Computed values

| Compound | Symmetry | System | Theory | Remark | Result | lab value |
|---|---|---|---|---|---|---|
| CrVO4-type PVO4 | Cmcm | -0.75% biaxial strain in the (001) plane | r2SCAN | - | largest spin moment on one atom 1.888 μB; energy relative to the unstrained cell 1.275 meV/atom; mean in-plane stress, positive in tension -2.047 GPa | unstrained PVO4 (Cmcm): ordered moment = 0.8 μB (for V, 2 K, neutron powder diffraction) |
| hexagonal MoSeTe | P-6m2, #187 | +2.4% (0001) biaxial strain | rev-vdW-DF2 | - | mean in-plane stress, positive in tension 3.975 GPa | - |
| monoclinic ZnCdMg2O4 | Pm, #6 | - | PBE | doubtful | hole mass (harmonic mean over directions) 0.727 m_e | - |
| MnCoB2 | I-4m2 | - | PET-OMat-S (machine-learned potential) | without LO-TO splitting | highest zone-center phonon frequency 738 cm-1 | - |
| ZrHf2S2Se4 | - | atomically thin sheet, ε_biax = -2% in plane | PBE | - | electron affinity 5.1 eV | - |
| rhombohedral ordered Cd0.5Zn0.5Te | R3m, #160 | - | PBE | - | bulk modulus 38 GPa | - |
| rhombohedral NbTaLi2O6 | R3, #146 | - | GW (G₀W₀@PBE) | - | calculated band gap 5.2 eV | - |
| monoclinic PdTa2S6 | C2/m, #12 | - | PBE+D3(BJ) | - | lattice constant a 11.59 Å; lattice constant b 3.245 Å; lattice constant c 9.840 Å; density 6.532 g/cm³; mean distance to the nearest neighbour 2.400 Å; β of the conventional cell 114.8 ° | a = 11.787, b = 3.272, c = 9.971 Å (diffraction, on the paper's own axes) |
| rhombohedral ordered Ba0.5Sr0.5O | R-3m, #166 | - | PBEsol | doubtful: the cell is unstable against strain in DFT | elastic constant C11 59.71 GPa; elastic constant C12 22.93 GPa; elastic constant C13 26.71 GPa; elastic constant C33 149.7 GPa; elastic constant C44 -56.00 GPa | - |
| tetragonal AgLi5O2S | P4/mmm, #123 | uniaxial [100] strain of +0.75% | PBEsol | - | volume 13 Å³/atom | - |
| BeHgZn2Te4 | C2 | - | PBE | - | formation energy -0.2 eV/atom | - |
| rhombohedral Co3Ir2Si10 | R-3m, #166 | - | PET-OMat-S (machine-learned potential) | - | volume 14 Å³/atom | - |